Calculated properties

1. tetragonal Ba1 Ca4 In1 Mg4 [P4/m]: DFT (PBE) density 2.60 g/cm3, energy relative to competing phases 36 meV/atom, crystal binding energy relative to isolated atoms 1.94 eV per atom, D(EF) 0.79 per eV per atom
2. orthorhombic Al1 Sc1 Si1 [Cmcm]: DFT (PBE) magnetic moment 0.00 μ_B/atom
3. hexagonal H1 La1 Se1 [P6₃/mmc]: DD-r2SCANH with spin-orbit coupling minimum direct energy gap less the fundamental gap with the dielectric-dependent hybrid DD-r²SCANH 0.00 eV
4. monoclinic Al1 Fe1 Lu2 O6 [P2₁/c]: r2SCAN meta-GGA density 8.40 g/cm3, energy relative to competing phases 21 meV/atom, crystal binding energy relative to isolated atoms 6.57 eV per atom
5. monoclinic Na1 O6 Ti2 V1 [C2/m]: r2SCAN+U calculated band gap 1.07 eV
6. hexagonal GST: DFT (PBE) magnetic moment 0.00 μ_B/atom
7. cubic FeS₃ (iron trisulfide) [Im3̄]: DFT (PBE) ΔHf -0.20 eV per atom
8. tetragonal tungsten bronze Ba₃Ta₅O₁₅: r2SCAN meta-GGA density 8.13 g/cm3, energy relative to competing phases -5 meV/atom, crystal binding energy relative to isolated atoms 7.11 eV per atom, D(EF) 0.10 per eV per atom
9. monoclinic Al1 F8 Rh1 [C2/m]: r2SCAN meta-GGA density 3.86 g/cm3, energy relative to competing phases 129 meV/atom, crystal binding energy relative to isolated atoms 3.94 eV per atom
10. rhombohedral Br1 F6 Te1 Tl1 [R3m]: HSE06 hybrid DFT calculated band gap 3.07 eV
11. UPd2Pb [Fm-3m]: r2SCAN meta-GGA density 13.10 g/cm3, energy relative to competing phases 51 meV/atom, crystal binding energy relative to isolated atoms 4.56 eV per atom, D(EF) 0.94 per eV per atom
12. orthorhombic Sc1 Si2 Y1 [Amm2]: the RPA on formation and cohesion (on PBEsol's orbitals) formation energy in the random phase approximation -0.82 eV per atom, atomisation energy per atom within the random phase approximation (RPA) 4.91 eV per atom
13. hexagonal As1 Ba1 Pd1 [P6̄m2]: r2SCAN meta-GGA ΔHf -1.07 eV per atom
14. monoclinic F6 Mn1 Pd2 [P2]: r2SCAN+U density 5.24 g/cm3, energy relative to competing phases 34 meV/atom
15. monoclinic Ga1 Ni4 Si1 [P2₁/m]: r2SCAN meta-GGA density 8.36 g/cm3, energy relative to competing phases -9 meV/atom, crystal binding energy relative to isolated atoms 4.79 eV per atom, D(EF) 0.33 per eV per atom
16. rhombohedral C3 S2 U5 [R3̄m]: r2SCAN meta-GGA reaction exothermicity with solid iron 0.05 eV per atom, first-step mass gain due to Fe uptake 2.2 %
17. rhombohedral H4 Mg1 V1 [R3̄m]: DFT (PBE) mean atomic volume 7.2 Å³ per atom
18. rhombohedral Li1 Ni2 O4 [R3̄m]: r2SCAN+U density 4.78 g/cm3, energy relative to competing phases 22 meV/atom
19. tetragonal LuTaO₄ (lutetium tantalate) [I4₁md]: r2SCANh mean atomic volume 12.7 Å³ per atom; vs observed: LuTaO4 (P2/c): volume = 11.92 Å³/atom (diffraction)
20. rhombohedral Na1 Ni2 O6 Sb1 [R3]: DFT (PBE) largest site-resolved magnetic moment 1.30 Bohr magnetons, μ_0M_s 0.00 T, energy of the lowest non-ferromagnetic order relative to the ferromagnetic state -18.5 meV per magnetic atom
21. rhombohedral Cl12 Hg3 Nb2 S2 [R3̄m]: DFT (PBE) mean atomic volume 34.6 Å³ per atom
22. CaZr3Co2Si4 [Cm]: r2SCAN meta-GGA calculated band gap 0.00 eV
23. Rb2Ta4O11 [P-3m1]: r2SCAN meta-GGA ΔHf -2.92 eV per atom
24. hexagonal Nd5 Tl4 [P6₃/mcm]: DFT (PBE) ΔHf -0.36 eV per atom
25. tetragonal Co1 Si1 Ta4 [P4/mcc]: r2SCAN meta-GGA modulus of rigidity (G) 135.4 GPa, E 339 GPa
26. orthorhombic Ge1 Hf2 Ir1 [Pmc2₁]: r2SCAN meta-GGA ΔHf -0.89 eV per atom
27. tetragonal C2 Ta2 W5 [I4/mmm]: r2SCAN meta-GGA mean atomic volume 13.9 Å³ per atom
28. rhombohedral Fe2 Li1 Nb1 O6 [R3]: r2SCAN+U magnetic moment 0.00 μ_B/atom
29. monoclinic Cl11 Hg5 Rb1 [C2/m]: r2SCAN+D3 density 5.25 g/cm3, energy relative to competing phases -6 meV/atom
30. monoclinic Cl2 I2 Tc1 [P2/c]: r2SCAN meta-GGA ΔHf -0.61 eV per atom
31. ScIrS3 [Pnma]: r2SCAN+rVV10 magnetic moment 0.00 μ_B/atom
32. ThAu2Ge2 [C2/m]: r2SCAN meta-GGA ΔHf -0.50 eV per atom